crystal; space group; method; cell volume per atom [Å³ per atom]; observed
NbPt2; Immm; PBEsol; 15.5; volume = 15.60 Å³/atom (diffraction)
Zr2Pt3Se10; C2/m; r²SCAN+rVV10; 23.4; -
Bi2SeTe2; C2/m; rev-vdW-DF2; 32.9; -
Pd2AlS3; Cm; r2SCAN; 19.2; -
Ti3Ni5; Amm2; MEAM (force field); 12.8; -
InGa4P2N2Sb; Imm2; PBEsol; 18.3; -
Sc2TaNbO8; Cm; SevenNet-l3i5+D3(BJ) (machine-learned potential); 13.9; -
CoIn3; P42/mnm; PET-OMat-S (machine-learned potential); 21.2; volume = 20.68 Å³/atom (diffraction)
Sn3P4; R-3m; r2SCAN; 24.3; -
Ti6Co5Cu; Immm; r2SCAN; 13.5; -
Cd4BeSTe4; Cm; PBEsol; 29.7; -
Cu3AgHg2Si2Se4Te4; C2; PBEsol; 25.5; -
Y5SiSe5; C2/m; SevenNet-l3i5 (machine-learned potential); 26.6; -
cubic perovskite barium stannate; -; PBEsol; 14.0; volume = 13.87 Å³/atom (diffraction)
InAl3As3P; Pm; LDA; 22.8; -
YTi2Ir2; I4/mmm; r²SCAN+SOC; 19.2; -
Sc6Sn2Si; P-62m; PBEsol; 21.8; -
Pb3Sn2S3Se2; I4mm; PET-MAD-S 1.6 (machine-learned potential); 27.3; -
L12 YPd3; Pm-3m; PBEsol; 16.7; volume = 16.83 Å³/atom (diffraction)
Sc2LiAlGa; Pmc2_1; r²SCAN+rVV10; 19.6; -
ZrSn4S10; C2/m; rVV10; 23.6; -
BeGaSiN3; Cc; LDA; 9.2; -
Sc8Si4CN; Cmmm; r2SCAN; 18.5; -
Zr3Rh2PdAlIn2; Amm2; PBEsol; 18.1; -